Calculated properties

At the r²SCAN level, Li7Ni2 (space group P-31m) shows a theoretical density of 2.134 g/cm^3, an avg. NN distance r_NN of 2.581 Å, a lattice constant a of 4.700 Å, a c-axis length of 6.752 Å and an average nearest-neighbor distance at the 12-coordinate Ni site of 2.644 Å.
According to r²SCAN, AuSnBi (space group P-43m) has a theoretical density of 10.70 g/cm^3, an avg. NN distance r_NN of 2.916 Å, a lattice constant a of 6.881 Å and an average nearest-neighbor distance at the 8-coordinate Au site of 2.984 Å.
At the HSE06 level, NaLiTlPO4 (space group I-4) shows a theoretical density of 5.092 g/cm^3, an avg. NN distance r_NN of 1.869 Å, a lattice constant a of 5.397 Å, a c-axis length of 7.372 Å and an average nearest-neighbor distance at the 4-coordinate Li site of 2.020 Å.
At the r²SCAN level, Zn5S2Se2Te (space group R3m) shows a theoretical density of 6.021 g/cm^3, an avg. NN distance r_NN of 2.604 Å, a lattice constant a of 3.728 Å, a c-axis length of 46.52 Å and an average nearest-neighbor distance at the 6-coordinate Zn site of 2.656 Å.
At the GGA-PBEsol level, ZnSiBiSb (space group I2_12_12_1) shows a theoretical density of 6.156 g/cm^3, an avg. NN distance r_NN of 2.629 Å, a lattice constant a of 6.091 Å, a lattice constant b of 6.182 Å, a c-axis length of 12.15 Å and an average nearest-neighbor distance at the 4-coordinate Bi site of 2.688 Å.
At the r²SCAN level, Ta2CuCS2 (space group P3m1) shows a theoretical density of 9.520 g/cm^3, an avg. NN distance r_NN of 2.225 Å, a lattice constant a of 3.354 Å, a c-axis length of 8.980 Å and an avg. 1NN shell distance (Ta site) of 2.323 Å.
According to r²SCAN, CsTaCl3 (space group P63/mmc) (remark: doubtful: the cells may be in different spin or electronic states, so their differences needn't come from the stated change) has a theoretical density of 5.040 g/cm^3, an avg. NN distance r_NN of 2.762 Å, a lattice constant a of 7.785 Å and a c-axis length of 5.274 Å.
At the r²SCAN level, zinc germanium diarsenide (ZnGeAs2) (space group Aem2) shows a theoretical density of 5.273 g/cm^3, an avg. NN distance r_NN of 2.422 Å, a lattice constant a of 8.022 Å, a lattice constant b of 8.032 Å and a c-axis length of 11.26 Å. Experiment gives ZnGeAs2 (chalcopyrite, I-42d) a density of 5.32 g/cm³.
At the r²SCAN level, CdZn3S2Te2 (space group R3m) shows a theoretical density of 5.147 g/cm^3, an avg. NN distance r_NN of 2.465 Å, a lattice constant a of 4.131 Å, a c-axis length of 41.13 Å and an average nearest-neighbor distance at the 4-coordinate Zn site of 2.489 Å.
According to r²SCAN, TaCo3 (space group R-3m) has a theoretical density of 12.73 g/cm^3, an avg. NN distance r_NN of 2.466 Å, a lattice constant a of 5.109 Å, a c-axis length of 18.59 Å and an average nearest-neighbor distance at the 12-coordinate Ta site of 2.564 Å. Experimentally, it has a = 5.186, c = 18.87 Å (diffraction). Experimentally, TaCo3 (α, Cu3Au type, Pm-3m) has a density of 12.25 g/cm³ (X-ray density, metastable phase, X-ray diffraction).
At the r²SCAN level, TiTa2VC4 (space group R3m) shows a theoretical density of 10.17 g/cm^3, an avg. NN distance r_NN of 2.171 Å, a lattice constant a of 3.093 Å, a c-axis length of 30.10 Å and an average nearest-neighbor distance at the 6-coordinate V site of 2.132 Å.
According to r²SCAN, Ga6NP4As (space group P3m1) has a theoretical density of 4.559 g/cm^3, an avg. NN distance r_NN of 2.269 Å, a lattice constant a of 3.785 Å, a c-axis length of 18.52 Å and an avg. 1NN shell distance (Ga site) of 2.317 Å.
According to r²SCAN, Ta6W5Ru (space group Immm) has a theoretical density of 17.55 g/cm^3, an avg. NN distance r_NN of 2.776 Å, a lattice constant a of 4.549 Å, a lattice constant b of 6.433 Å, a c-axis length of 13.61 Å and an average nearest-neighbor distance at the 8-coordinate Ru site of 2.778 Å.
At the r²SCAN level, Sr2Au2Bi (space group P4/mbm) shows a theoretical density of 9.015 g/cm^3, an avg. NN distance r_NN of 3.022 Å, a lattice constant a of 8.203 Å, a c-axis length of 4.261 Å and a minimum Au–neighbor distance d_min of 2.757 Å.
At the GGA-PBEsol level, VCr5RhNi (space group Pmm2) shows a theoretical density of 8.389 g/cm^3, an avg. NN distance r_NN of 2.266 Å, a lattice constant a of 4.534 Å, a lattice constant b of 4.539 Å, a c-axis length of 4.545 Å and an average nearest-neighbor distance at the 14-coordinate Cr site of 2.638 Å.
At the GGA-PBEsol level, Mn2Fe3Rh2Ni3 (space group P4/mmm) shows a theoretical density of 9.601 g/cm^3, an avg. NN distance r_NN of 2.488 Å, a lattice constant a of 2.544 Å, a c-axis length of 17.62 Å and an average nearest-neighbor distance at the 12-coordinate Rh site of 2.564 Å.
According to r²SCAN, Ba7ScBi2O2 (space group I4/mmm) has a theoretical density of 5.262 g/cm^3, an avg. NN distance r_NN of 3.008 Å, a lattice constant a of 5.311 Å, a c-axis length of 32.58 Å and an average nearest-neighbor distance at the 12-coordinate Sc site of 4.213 Å.
According to r²SCAN, AlB2-type titanium diboride (space group P6/mmm) has a theoretical density of 4.504 g/cm^3, an avg. NN distance r_NN of 1.958 Å, a lattice constant a of 3.027 Å, a c-axis length of 3.228 Å and an average nearest-neighbor distance at the 12-coordinate Ti site of 2.379 Å. In experiments on it, the density is 4.5 g/cm³ (hexagonal, hP3) and a = 3.028, c = 3.228 Å.
At the r²SCAN level, In2Si5 (space group R-3m) shows a theoretical density of 4.536 g/cm^3, an avg. NN distance r_NN of 2.677 Å, a lattice constant a of 4.190 Å, a c-axis length of 26.73 Å and an average nearest-neighbor distance at the 14-coordinate Si site of 3.013 Å.
According to GGA-PBEsol, Na2ScSbS4 (space group P2/m) has a theoretical density of 3.362 g/cm^3, an avg. NN distance r_NN of 2.682 Å, a lattice constant a of 6.712 Å, a lattice constant b of 3.822 Å, a c-axis length of 6.917 Å and a conventional unit-cell parameter β of 108.4 deg.
According to GGA-PBEsol, MnCo4Fe4 (space group I4/mmm) (remark: doubtful) has a theoretical density of 9.351 g/cm^3, an avg. NN distance r_NN of 2.409 Å, a lattice constant a of 7.283 Å, a c-axis length of 3.443 Å and an average nearest-neighbor distance at the 12-coordinate Fe site of 2.428 Å.
According to r²SCAN, SrZn2InGe (space group I4mm) has a theoretical density of 6.107 g/cm^3, an avg. NN distance r_NN of 2.781 Å, a lattice constant a of 4.401 Å, a c-axis length of 11.39 Å and an average nearest-neighbor distance at the 8-coordinate Zn site of 2.886 Å.
At the r²SCAN level, Mg4Zn2STe5 (space group P3m1) shows a theoretical density of 5.160 g/cm^3, an avg. NN distance r_NN of 2.837 Å, a lattice constant a of 4.080 Å, a c-axis length of 20.04 Å and an average nearest-neighbor distance at the 6-coordinate Zn site of 2.834 Å.
According to r²SCAN, HfV2N2 (space group Immm) has a theoretical density of 8.899 g/cm^3, an avg. NN distance r_NN of 2.021 Å, a lattice constant a of 3.022 Å, a lattice constant b of 3.893 Å, a c-axis length of 9.782 Å and an average nearest-neighbor distance at the 4-coordinate V site of 2.002 Å.
According to r²SCAN, Ba2CaN2 (space group I4/mmm) has a theoretical density of 4.396 g/cm^3, an avg. NN distance r_NN of 2.458 Å, a lattice constant a of 4.112 Å, a c-axis length of 15.31 Å and an average nearest-neighbor distance at the 2-coordinate Ca site of 2.281 Å.
According to GGA-PBEsol, CrFe3 (space group P-6m2) has a theoretical density of 8.959 g/cm^3, an avg. NN distance r_NN of 2.393 Å, a lattice constant a of 2.446 Å, a c-axis length of 7.851 Å and a minimum Fe–neighbor distance d_min of 2.375 Å.
According to r2SCAN+rVV10, cupric molybdate (CuMoO4) (space group C2/c) has a theoretical density of 5.343 g/cm^3, an avg. NN distance r_NN of 1.823 Å, a lattice constant a of 6.476 Å, a lattice constant b of 12.37 Å, a c-axis length of 4.727 Å and a conventional unit-cell parameter β of 132.8 deg.
According to GGA-PBEsol, NaLaHf2O6 (space group R3) has a theoretical density of 7.801 g/cm^3, an avg. NN distance r_NN of 2.118 Å, a lattice constant a of 5.689 Å, a c-axis length of 14.01 Å and an average nearest-neighbor distance at the 6-coordinate Hf site of 2.069 Å.
At the r2SCAN+D3(BJ) level, ScBN2 (space group P2_1/m) shows a theoretical density of 3.535 g/cm^3, an avg. NN distance r_NN of 1.695 Å, a lattice constant a of 5.270 Å, a lattice constant b of 2.646 Å, a c-axis length of 5.667 Å and a conventional unit-cell parameter β of 94.95 deg.
According to r2SCAN+D3(BJ), Zr2PtS4Se2 (space group Cm) has a theoretical density of 5.541 g/cm^3, an avg. NN distance r_NN of 2.511 Å, a lattice constant a of 18.27 Å, a lattice constant b of 3.684 Å, a c-axis length of 5.913 Å and a conventional unit-cell parameter β of 91.52 deg.
At the HSE06 level, Li3Cu3P2S8 (space group P1) shows a theoretical density of 2.974 g/cm^3, an avg. NN distance r_NN of 2.163 Å, a lattice constant a of 6.101 Å, a lattice constant b of 6.324 Å, a c-axis length of 7.669 Å and an average nearest-neighbor distance at the 4-coordinate Li site of 2.450 Å.
According to r²SCAN, Hf2PtNi3Al2 (space group P3m1) has a theoretical density of 10.90 g/cm^3, an avg. NN distance r_NN of 2.508 Å, a lattice constant a of 4.105 Å, a c-axis length of 8.162 Å and an average nearest-neighbor distance at the 11-coordinate Pt site of 2.703 Å.